Q: What does PBE+D3(BJ) give for cubic InN (-2.4% isotropic strain within the (001) plane) (remark: without LO-TO splitting)?
A: The highest Γ-point phonon frequency is 478 1/cm.
When InN (F-43m) is measured, the highest zone-centre phonon is 457 cm⁻¹ (film, Raman scattering).

Task: estimate the PET-MAD-S 1.6 (machine-learned potential) result for rhombohedral Sb (+2.25% isotropic strain within the (0001) plane) (remark: without LO-TO splitting).
Answer: highest Γ-point phonon frequency 154 1/cm
Experimentally, unstrained Sb (rhombohedral beta-antimony, R-3m) has a highest zone-centre phonon of 150.1 cm⁻¹ (Raman microscopy).

Q: What does GFN1-xTB (tight binding) give for GaB4P5 (Cm) (remark: without LO-TO splitting)?
A: The highest Γ-point phonon frequency is 707 1/cm.

Q: What does GGA-PBE give for B2NP (P3m1) (remark: without LO-TO splitting)?
A: The highest Γ-point phonon frequency is 953 1/cm.

Task: estimate the PET-OMAD-S (machine-learned potential) result for NbMo2 (P-3m1) (+3.6% biaxial strain in the (0001) plane) (remark: without LO-TO splitting).
Answer: highest Γ-point phonon frequency 209 1/cm

Task: estimate the MACE-MPA-0 (machine-learned potential) result for Lu2ZnO4 (I4/mmm) (remark: without LO-TO splitting).
Answer: highest Γ-point phonon frequency 768 1/cm

Q: What does GGA-PBEsol give for ordered Ga0.75Al0.25N (Amm2) (remark: without LO-TO splitting)?
A: The highest Γ-point phonon frequency is 696 1/cm.

Q: What does SevenNet-0 (machine-learned potential) give for RbLuSe2 (R-3m) (+2.25% shear strain between [11-20] and [1-100]) (remark: without LO-TO splitting)?
A: The highest Γ-point phonon frequency is 159 1/cm.

Q: What does r²SCAN give for marcasite-type RuSb2 (remark: without LO-TO splitting)?
A: The highest Γ-point phonon frequency is 244 1/cm.

Task: estimate the CHGNet 0.3.0+D3(BJ) (machine-learned potential) result for Al4Te2SeS (P3m1) (+3% isotropic strain within the (0001) plane) (remark: without LO-TO splitting).
Answer: highest Γ-point phonon frequency 359 1/cm

Task: estimate the MACE-MPA-0 (machine-learned potential) result for CdSr2GeO5 (Pmm2) (remark: without LO-TO splitting).
Answer: highest Γ-point phonon frequency 795 1/cm

Q: What does PET-OMat-S (machine-learned potential) give for FePd3PtNi3 (P-4m2) (remark: without LO-TO splitting)?
A: The highest Γ-point phonon frequency is 251 1/cm.